Simulation summary

With HSE06 hybrid DFT, we obtain for SnGe8C in R3m a density of states within about 0.2 eV of the Fermi energy of 0.051 states/eV per atom.
Calculations on Hf₃SSeTe₄ in P3m1 with DFT-LDA yield a density of states within about 0.2 eV of the Fermi energy of 0.227 states/eV per atom.
With r2SCAN meta-GGA, we obtain for C₂CoLu in Amm2 (+1.5% shear, axes [001] and [010]) a density of states within about 0.2 eV of the Fermi energy of 0.364 states/eV per atom, a total energy per atom referenced to zero strain of 1.196 meV per atom and a shear stress σs of 2.269 GPa.
Calculations on CoSi in P6₃/mmc with MS-B86bl yield a density of states within about 0.2 eV of the Fermi energy of 0.489 states/eV per atom and a mean Fermi velocity ⟨vF⟩ of 5.608 10⁵ m/s.
With HSE06+D3(BJ), we obtain for 1T-SiTe2 in P-3m1 (+2% uniaxial strain along [11-20], other dimensions held) (remark: doubtful) a density of states within about 0.2 eV of the Fermi energy of 0.316 states/eV per atom.
With AM05, we obtain for Ba2PdLi in R3m (on the lattice of Ba2NiLi) a density of states within about 0.2 eV of the Fermi energy of 0.965 states/eV per atom and a mean Fermi velocity ⟨vF⟩ of 2.758 10⁵ m/s.
Calculations on HfNV₂ in P4/nmm with optB88-vdW yield a density of states within about 0.2 eV of the Fermi energy of 0.878 states/eV per atom.
Calculations on CTa₂Zr in P6₃/mmc with r2SCAN+SOC yield a density of states within about 0.2 eV of the Fermi energy of 0.899 states/eV per atom.
With optB88-vdW, we obtain for Ca3CoC4 in C2/m a density of states within about 0.2 eV of the Fermi energy of 0.317 states/eV per atom.
As measured, unstrained Ni3Al (cubic Cu3Au type (L1_2), Pm-3m) has an ordered moment of 0.075 μB (for Ni, magnetisation). With r2SCAN meta-GGA, we obtain for γ′-Ni3Al in Pm-3m (+1.2% biaxial strain in the (110) plane) a density of states within about 0.2 eV of the Fermi energy of 0.565 states/eV per atom, a mean Fermi velocity ⟨vF⟩ of 3.118 10⁵ m/s, a spin polarization near the Fermi level of -62.54 %, a largest on-site spin moment of 0.352 μ_B, a total energy per atom referenced to zero strain of 4.065 meV per atom and an average in-plane stress (tensile positive) of 4.824 GPa.
Calculations on NiPt₃ in Pmmm with PBEsol+SOC yield a density of states within about 0.2 eV of the Fermi energy of 1.741 states/eV per atom, a largest on-site spin moment of 0.542 μ_B and a maximum absolute site-resolved orbital moment m_orb of 0.041 μ_B.
With r2SCAN+SOC, we obtain for MgY2Rh2 in Immm (at 1.5 GPa) a density of states within about 0.2 eV of the Fermi energy of 0.499 states/eV per atom.
Calculations on C₂N₃Ru₂W₃ in P6̄m2 with SCAN yield a density of states within about 0.2 eV of the Fermi energy of 0.514 states/eV per atom, a spin polarization near the Fermi level of 33.03 % and a largest on-site spin moment of 0.820 μ_B.
Calculations on Ca3InO in Pm-3m with BEEF-vdW yield a density of states within about 0.2 eV of the Fermi energy of 0.673 states/eV per atom.
Calculations on Ga₃Si₄Zn in Imm2 (at the lattice parameters of ZnGa₃Al₄) with HSEsol yield a density of states within about 0.2 eV of the Fermi energy of 0.354 states/eV per atom.
With DFT (PBEsol), we obtain for LaCuO3 in R-3c (-1.2% uniaxial strain along [11-20]) a density of states within about 0.2 eV of the Fermi energy of 0.268 states/eV per atom, a total energy per atom referenced to zero strain of 0.399 meV per atom and a uniaxial stress (tension positive) of -1.168 GPa.
Calculations on RhSn₂ in Fm3̄m with r2SCAN meta-GGA yield a density of states within about 0.2 eV of the Fermi energy of 0.362 states/eV per atom and a mean Fermi velocity ⟨vF⟩ of 8.924 10⁵ m/s.
Calculations on AlCaGaZn₂ in Imm2 (at the lattice parameters of LaZn₂GaAl) with HSE12+SOC yield a density of states within about 0.2 eV of the Fermi energy of 0.273 states/eV per atom.
With DFT-LDA, we obtain for AgAl₃Ge₂Sc₃ in P6̄2m a density of states within about 0.2 eV of the Fermi energy of 0.543 states/eV per atom.
Calculations on CrB-type BTa (+1.6% equibiaxial strain in (001), other strain components zero) with WC yield a density of states within about 0.2 eV of the Fermi energy of 0.228 states/eV per atom and a mean Fermi velocity ⟨vF⟩ of 6.266 10⁵ m/s.
Calculations on Al₄Ga₃La₂Zn in P4̄m2 with HISS yield a density of states within about 0.2 eV of the Fermi energy of 0.336 states/eV per atom.
With HSE06 hybrid DFT, we obtain for AlCaGe₂In in P3m1 a density of states within about 0.2 eV of the Fermi energy of 0.071 states/eV per atom.
With DFT (PBEsol), we obtain for WPtAg in P4/nmm (+2.4% biaxial strain in the (001) plane) a density of states within about 0.2 eV of the Fermi energy of 0.392 states/eV per atom, a total energy per atom referenced to zero strain of 20.11 meV per atom and an average in-plane stress (tensile positive) of 8.025 GPa.
With HSE06 hybrid DFT, we obtain for Au₃Hf₂Rh in P4mm (+0.5% [110] uniaxial strain) a density of states within about 0.2 eV of the Fermi energy of 0.346 states/eV per atom, a total energy per atom referenced to zero strain of 0.363 meV per atom and a uniaxial stress (tension positive) of 1.314 GPa.
With DFT (PBEsol), we obtain for GeRh₂ in P6̄2m a density of states within about 0.2 eV of the Fermi energy of 0.860 states/eV per atom.
Calculations on COTi₂ in P4/mmm with r2SCAN+SOC yield a density of states within about 0.2 eV of the Fermi energy of 0.439 states/eV per atom.
Calculations on AgZn₂Zr in Fm3̄m with optB88-vdW yield a density of states within about 0.2 eV of the Fermi energy of 0.476 states/eV per atom, a mean Fermi velocity ⟨vF⟩ of 4.869 10⁵ m/s, an arithmetic mean of the Voigt and Reuss shear moduli of 41.28 GPa, a Hill-averaged Young's modulus of 110.0 GPa, an elastic modulus C11 of 138.2 GPa and an elastic modulus C12 of 95.33 GPa.
Calculations on CoMo₃Rh₂ in P6̄m2 with mBEEF yield a density of states within about 0.2 eV of the Fermi energy of 0.950 states/eV per atom, a spin polarization near the Fermi level of -6.56 % and a largest on-site spin moment of 1.186 μ_B.
With rVV10, we obtain for NbSe₄W in Cm a density of states within about 0.2 eV of the Fermi energy of 0.459 states/eV per atom, an arithmetic mean of the Voigt and Reuss shear moduli of 26.91 GPa, a Hill-averaged Young's modulus of 68.88 GPa and a Poisson's ratio (Hill) of 0.280.
With WC, we obtain for TaCo2Ga in Fm-3m (-3.6% biaxial strain in the (001) plane, other dimensions held) a density of states within about 0.2 eV of the Fermi energy of 0.574 states/eV per atom, a mean Fermi velocity ⟨vF⟩ of 2.619 10⁵ m/s, a spin polarization near the Fermi level of 1.22 % and a largest on-site spin moment of 0.865 μ_B.
With mTASK, we obtain for CHfN₂Zr₃ in Imm2 (at the lattice parameters of HfNb₃CN₂) a density of states within about 0.2 eV of the Fermi energy of 0.545 states/eV per atom.
Calculations on Ge₂MgPdSr in I4̄m2 (+4.5% shear, axes [100] and [001]) with DFT-LDA yield a density of states within about 0.2 eV of the Fermi energy of 0.340 states/eV per atom.